When Ba₂YPdO₆ (Fm3̄m, no. 225) is calculated with HSE06, the calculated band-gap energy is 0.00 eV.
When Co₄HfNbSi₄ (Cmmm, no. 65) is calculated with HSE12s, the calculated band-gap energy is 0.00 eV.
We ran r²SCAN+rVV10 on AgSnGaF₆ (P3, no. 143) and found that its calculated band-gap energy is 4.10 eV.
When Ba₂LaTaO₆ (R3̄, no. 148) (-2% (0001) biaxial strain) is calculated with HSE06, the calculated band-gap energy is 4.93 eV.
Experimentally, In0.25Ga0.75N (alloy, wurtzite, P63mc) has a band gap of 2.71 eV (film, spectroscopic ellipsometry). We ran DD-r²SCANH on InGa3N4 (Amm2) (-1% biaxial strain in the (001) plane) and found that its calculated band-gap energy is 2.08 eV.
We ran MN15 on RbAgSe (P6₃/mmc, no. 194) (same cell size and shape as RbAgS) and found that its calculated band-gap energy is 2.44 eV.
When Ba₂CdB₂O₆ (C2/m, no. 12) (uniaxial strain ∥ [010]: +1%) is calculated with r²SCAN+rVV10, the calculated band-gap energy is 4.02 eV.
We ran DD-r²SCANH on TlHF2 (R-3m) (+1% uniaxial strain along [0001]) and found that its calculated band-gap energy is 6.86 eV.
When IrCu₄Al₅ (P4/m, no. 83) is calculated with r²SCAN, the calculated band-gap energy is 0.00 eV.
We ran HSE06 on InAlSb2 (P3m1) (+1.5% biaxial strain in the (11-20) plane) and found that its calculated band-gap energy is 0.67 eV.
When PdSe₂Br₆ (P1̄, no. 2) (pressurized to 2 GPa) is calculated with GW (G0W0@r²SCAN), the calculated band-gap energy is 1.91 eV.
We ran WC on HfAgInSn (Pmmm, no. 47) and found that its calculated band-gap energy is 0.00 eV.